First-principles data

Within DFT (r2SCAN), Al1 Ga1 O4 Zn1 in Imma ((100)-plane biaxial strain: +1.5%) is found to have a cell volume per atom of 10.1 Å^3/atom.

Os in P63/mmc (+1.5% biaxial strain in the (0001) plane) was studied in PET-OMat-S (machine-learned potential) (remark: without LO-TO splitting), where its highest-frequency Γ mode without LO–TO splitting equals 203 cm^-1.

C1 Si11 in Pmm2 was studied in DFT-LDA, where its computed VBM–CBM gap equals 0.00 eV.

A sheet of ZrTiSe4 (+1% biaxial strain in its plane) was studied in PET-OMAD-S (machine-learned potential), where its strain energy Es equals 1.547 meV per atom and its mean in-plane stress (σxx + σyy)/2 (negative in compression) equals 0.647 N/m.

Ag2 Nb1 O6 Ta1 in R3 ((0001)-plane biaxial strain: +4.5%) was studied in MACE-MPA-0 (machine-learned potential), where its strain energy Es equals 29.59 meV per atom and its ⟨σ∥⟩ (tension positive) equals 7.160 GPa.

Al2 As1 B1 N4 in Cm (under 6 GPa pressure) was studied in DFT (PBEsol), where its conduction-band effective mass equals 1.03 m_0.

Ba4 K1 O12 V3 in Im3̄m was studied in DFT (r2SCAN), where its total magnetic moment per atom equals 0.00 μB/atom.

B32 lithium aluminide ((111)-plane biaxial strain: -2%) was studied in LDA (VWN), where its density of electronic states g(E) within roughly 0.2 eV on either side of the Fermi level equals 0.171 states/eV per atom and its average vF equals 5.541 10⁵ m/s.

Within CHGNet 0.3.0 (machine-learned potential), Cu6 Mg1 Zn1 in P4/mmm ((110)-plane biaxial strain: +1.6%) is found to have a strain energy Es of 2.799 meV per atom and a ⟨σ∥⟩ (tension positive) of 2.099 GPa.

rock-salt quicklime was studied in DFT (PBEsol), where its cell volume per atom equals 13.6 Å^3/atom. When it is measured, the volume is 13.97 Å³/atom (293 K, diffraction).

Within r²SCAN+D3(BJ), chromium(II) iodide in P2₁ ((010)-plane biaxial strain: +1.5%) is found to have a largest local magnetic moment (spin contribution) of 3.820 Bohr magnetons, a strain energy Es of 2.420 meV per atom and a ⟨σ∥⟩ (tension positive) of 0.777 GPa. In experiments on unstrained CrI2 (Cmc21), the ordered moment is 2.95 μB (for Cr, 8 K, time-of-flight neutron powder diffraction).

Ca3AsSb in Pmm2 (-1% biaxial strain in the (001) plane) was studied in vdW-DF-cx (remark: doubtful), where its conduction-band effective mass equals 0.90 m_0.

Al2 Ga1 P3 in Cc ((010)-plane biaxial strain: +3.6%) was studied in PET-MAD-S 1.6+D3(BJ) (machine-learned potential), where its strain energy Es equals 27.81 meV per atom and its ⟨σ∥⟩ (tension positive) equals 5.856 GPa.

Within DFT (PBE), La3 O7 Ta1 in Cmmm ((001)-plane biaxial strain: -0.5%) is found to have a cell volume per atom of 15.5 Å^3/atom.

Within GFN1-xTB (tight binding), TaSi3C4 in P3m1 (remark: without LO-TO splitting) is found to have a highest-frequency Γ mode without LO–TO splitting of 807 cm^-1.

Hf1 O2 Pb1 S1 in P4/mmm was studied in DFT (PBEsol), where its cell volume per atom equals 17.2 Å^3/atom.

Within DFT (PBEsol), Al1 Cu2 Ru1 in Fm3̄m (lattice fixed to that of ZrCu₂Al) is found to have an average nearest-neighbor distance of 2.674 Å and a mean distance between the ruthenium site and the 8 closest atoms of 2.674 Å.

Within GFN1-xTB (tight binding), Bi8 In1 Li1 Te14 in P2/m (remark: without LO-TO splitting) is found to have a highest-frequency Γ mode without LO–TO splitting of 350 cm^-1.

Mo1 Ni1 in P4/mmm ((001)-plane biaxial strain: +0.8%) was studied in DFT (r2SCAN), where its unit-cell edge length a equals 2.644 Å, its lattice parameter c equals 3.725 Å, its crystal density equals 9.863 g/cm^3, its average nearest-neighbor distance equals 2.639 Å, its min. Ni–1NN distance equals 2.639 Å and its distance from nickel to the furthest atom in its first coordination sphere equals 2.644 Å.

C2 Si1 Ta1 in P3m1 was studied in DFT (PBE), where its density of electronic states g(E) within roughly 0.4 eV on either side of the Fermi level equals 0.286 states/eV per atom.

Within DFT (PBEsol), Mg1 S4 Se1 Zn4 in R3m is found to have a cell volume per atom of 20.5 Å^3/atom.

Within PET-OMAD-S (machine-learned potential), InAg3Se2 in Pmmm is found to have a ΔHf of 0.20 eV/atom.

Lu2CoIn3 in P63/mmc (spins ferromagnetic) was studied in DFT-LDA, where its density of electronic states g(E) within roughly 0.4 eV on either side of the Fermi level equals 0.704 states/eV per atom and its largest local magnetic moment (spin contribution) equals 0.000 Bohr magnetons.

Mg1 Mn1 in Pm3̄m (lattice fixed to that of LiMg) was studied in MACE-MPA-0 (machine-learned potential) (remark: without LO-TO splitting), where its highest-frequency Γ mode without LO–TO splitting equals 170 cm^-1.